Computed values

IrPtSi2 (Pmc21, orthorhombic) / AM05 / volume: 14.4 Å³/atom
ScPdAuZn (F-43m, cubic) / WC / volume: 16.2 Å³/atom
Sc2SbS (P-6m2, hexagonal) / DFT (LDA) / volume: 20.4 Å³/atom
InAl5As3P3 (P3m1, trigonal), -2% (0001) biaxial strain / PET-OMAD-S (machine-learned potential) / volume: 21.8 Å³/atom
CdAl4P4Se (R3m, rhombohedral) / MACE-MPA-0 (machine-learned potential) / volume: 22.1 Å³/atom
HfLi (P4/nmm) / DFT-HSE06 / volume: 21.4 Å³/atom
LiScNiSn (F-43m, cubic) / WC / volume: 15.4 Å³/atom
Cu2InGaSe2Te2 (C2), +3% biaxial strain in the (001) plane / PET-OMAD-S (machine-learned potential) / volume: 26.4 Å³/atom
TaNb2TiC4 (P3m1, trigonal) / DFT-PBEsol / volume: 12.4 Å³/atom
ordered Sn0.2Si0.3Ge0.5 (R3m, rhombohedral) / r2SCAN+rVV10 / volume: 23.9 Å³/atom
Gd3RbNa2S6 (C2/m, monoclinic) / DFT-HSE06 / volume: 25.4 Å³/atom
Ag2ScBSe4 (I-4, tetragonal) / DFT-HSE06 / volume: 23.4 Å³/atom
CdNi (R-3m, rhombohedral) / PET-OMat-S (machine-learned potential) / volume: 15.7 Å³/atom [lab value: CdNi (Fd-3m): volume = 15.41 Å³/atom (293 K, diffraction)]
In5AlP3As3 (P3m1, trigonal) / DFT-PBEsol / volume: 25.8 Å³/atom
LaPt (P63/mmc, hexagonal) / DFT-HSE06 / volume: 26.6 Å³/atom
CuAu-type MnRh / DFT-HSE06 / volume: 14.7 Å³/atom [lab value: volume = 13.75 Å³/atom (diffraction)]
ZrMo2O8 (P-3m1, trigonal) / r2SCAN+D3(BJ) (remark: doubtful: two programs disagree under rVV10) / volume: 15.9 Å³/atom [lab value: ZrMo2O8 (C2/c): volume = 13.00 Å³/atom (diffraction)]
Al2Se3 (I41md, tetragonal) / rMS-RPBEl / volume: 29.2 Å³/atom [lab value: Al2Se3 (Cc): volume = 24.63 Å³/atom (diffraction)]
Hf3InN4 (Pm-3m, cubic) / r2SCAN+SOC / volume: 12.0 Å³/atom
Pt3Pd3Ag3CdIn2 (Cmm2, orthorhombic) / HSEsol / volume: 16.2 Å³/atom
PtRhCuAl3 (Pmm2) / r2SCAN+SOC / volume: 16.2 Å³/atom
Cs3NbO4 (Imm2, orthorhombic) / WC / volume: 25.1 Å³/atom
Cs3RbH4Se4 (P1) / MACE-MPA-0 (machine-learned potential) (remark: doubtful: it relaxed to a cell whose proportions differ from the given one's by over 8%) / volume: 32.2 Å³/atom
Mg2Sc3Cu (P4/mmm, tetragonal) / DFT-r2SCAN / volume: 21.3 Å³/atom